According to vdW-DF3-opt2, the (11-20) facet of IrPd5 intermetallic (P-6m2, hexagonal) (5.5 Å thin film) has a density of states within about 0.2 eV of the Fermi energy of 2.034 states/eV per atom.
At the r²SCAN level, LaYSbO2 (I4mm) shows a density of states within about 0.2 eV of the Fermi energy of 0.150 states/eV per atom.
According to HSE, Ru substituting for Pb in tetragonal PbTiO3 (P4mm) (1 in 8) (remark: doubtful: it includes the strain energy of another functional's geometry) has a ΔE_sub of 2.42 eV.
According to MACE-MPA-0 (machine-learned potential), Cr3MoFe16Rh4 (P-43m) has an E_f of 0.03 eV/atom.
According to HSE, the (010) facet of Ta11W intermetallic (Cmmm, orthorhombic) (6.9 Å thin film) has a calculated Eg of 0.00 eV.
At the HSE level, a V(Mg) (q = 0) center (next to 1 Au, 6 Mg and 3 Rh) in Mg8Rh2Au intermetallic (P-1, triclinic) (calculated in a cell of 33 atoms) shows a density of states within about 0.4 eV of the Fermi energy of 0.327 states/eV per atom.
According to optPBE-vdW, the (001) facet of LaIn3Bi2 intermetallic (C2/c, monoclinic) (13.8 Å thin film) has a work function of 4.20 eV.
According to GGA-PBEsol, Ta3W4Cr (P4/mmm) has a bulk elastic modulus of 271 GPa.
At the N12 level, the (11-20) facet of Cs3K2AuAs2 (cesium potassium gold arsenide) (R-3m, rhombohedral) (8.9 Å thin film) (remark: doubtful: it includes the strain energy of another functional's geometry) shows a surface energy γ of 0.26 J m⁻².
According to DFT-LDA, the (11-20) facet of TiCuAl intermetallic (P-6m2, hexagonal) (4.2 Å thin film) (remark: doubtful: it includes the strain energy of another functional's geometry) has a surface energy γ of 1.99 J m⁻².
At the r²SCAN level, the (110) facet of ScHfIrCu intermetallic (F-43m, cubic) (9.1 Å thin film) shows a density of states within about 0.2 eV of the Fermi energy of 0.657 states/eV per atom.
According to DFT-LDA, Ga substituting for Fe in a sheet of Fe2NiTe2 (1 in 8) (remark: doubtful) has a total spin magnetic moment of the cell of 16.36 Bohr magnetons.
At the r²SCAN level, a neutral Li interstitial in SrMn2F6 (P-31m) (27-atom cell) (remark: doubtful: the moment doesn't fit the electron count, so bands are partly filled on this k-mesh) shows a total spin magnetic moment of the cell of 30.56 Bohr magnetons and a largest single-site spin moment (m_max) of 4.447 Bohr magnetons.
According to r²SCAN, S2SeTe3Zn6 (Cm, monoclinic) has a lattice parameter a of 15.22 Å, a cell parameter along the b axis of 4.104 Å and a c-axis length of 9.770 Å.
According to HSE, Ba2Cu2OS3 (Fmmm, orthorhombic) has a S-wave velocity of the polycrystalline material of 2.015 km/s and an elastic Debye temperature θD of 240.0 K.
At the GGA-PBEsol level, the (110) surface of TiAgAl2 (P4mm) (8.4 Å film) shows a calculated Eg of 0.00 eV.
At the optPBE-vdW level, Y2TeSe (P63/mmc) shows a density of states within about 0.2 eV of the Fermi energy of 0.317 states/eV per atom.
According to PBEsol0, an Au(Hg) center (next to 4 Se) in Cs2Hg3Se4 (cesium mercury selenide) (C2/m, monoclinic) (substituted fraction x = 1/12) has a total spin magnetic moment of the cell of 1 Bohr magnetons and a largest single-site spin moment (m_max) of 0.200 Bohr magnetons.
At the PET-OMat-S (machine-learned potential) level, the (110) surface of LaGaSe2 (Pmc21) (10.2 Å film) shows a surface energy γ of 0.56 J m⁻².
At the r²SCAN level, HfVF6 (hafnium vanadium fluoride) (Fm-3m, cubic) shows a lattice parameter a of 8.124 Å. When it is measured, a = 8.042 Å (diffraction).
At the r²SCAN level, a Sn(Nb) center in BiNbO4 (bismuth niobium oxide) (C2/c, monoclinic) (substituted fraction x = 1/4) shows a ΔE_sub of 5.93 eV.
At the r²SCAN+D3(BJ)-ATM level, the (10-11) facet of YScO3 (yttrium scandium oxide) (R-3, rhombohedral) (13.6 Å thin film) shows a surface energy γ of 1.99 J m⁻².
At the r²SCAN level, the (110) facet of MgTi2Nb intermetallic (P4/mmm, tetragonal) (4.7 Å thin film) shows a density of states within about 0.2 eV of the Fermi energy of 1.370 states/eV per atom.
At the r²SCAN level, a Mn(Ti) center in TiNi2Al3 intermetallic (P4/mmm, tetragonal) (substituted fraction x = 1/4) shows a density of states within about 0.4 eV of the Fermi energy of 0.467 states/eV per atom, a spin polarisation of the electronic states near the Fermi level of -1.44 %, a total spin magnetic moment of the cell of 2.811 Bohr magnetons and a largest single-site spin moment (m_max) of 3.310 Bohr magnetons.
At the HISS level, the (110) facet of Hf4MnRh3 intermetallic (P4/mmm, tetragonal) (4.5 Å thin film) (remark: doubtful: it includes the strain energy of another functional's geometry) shows a surface energy γ of 1.52 J m⁻².
At the SCAN+rVV10 level, a Hf(Bi) center in rhombohedral Bi2Se3 (R-3m, rhombohedral) (substituted fraction x = 1/14) (remark: doubtful: it includes the strain energy of another functional's geometry) shows a ΔE_sub of -2.41 eV.
At the HSE level, the (100) facet of NNbO3Zr (P2_1, monoclinic) (14.9 Å thin film) shows an electron affinity of 3.93 eV.
According to PET-OMat-S (machine-learned potential), a neutral Ge-on-Co antisite (next to 11 Co and 1 Ge) in Co8Ge (I4/mmm) (27-atom cell, Co-rich) has a formation energy of 0.24 eV.
According to PET-OMat-S (machine-learned potential), HfZr5AlAs2 (Amm2) has a S-wave velocity of the polycrystalline material of 2.639 km/s and an elastic Debye temperature θD of 321.9 K.
At the GGA-PBEsol level, the (100) facet of MgIrP (magnesium iridium phosphide) (Pnma, orthorhombic) (12.7 Å thin film) (remark: doubtful) shows a density of states within about 0.2 eV of the Fermi energy of 0.422 states/eV per atom.
At the r²SCAN+D3(BJ)-ATM level, the (110) facet of TaNbWSi6 (tantalum niobium tungsten silicide) (Fmm2, orthorhombic) (8.0 Å thin film) shows a work function of 4.80 eV.
According to HSE, the (010) facet of PbCd3S4 (lead cadmium sulfide) (Cm, monoclinic) (8.4 Å thin film) has a surface energy γ of 0.27 J m⁻².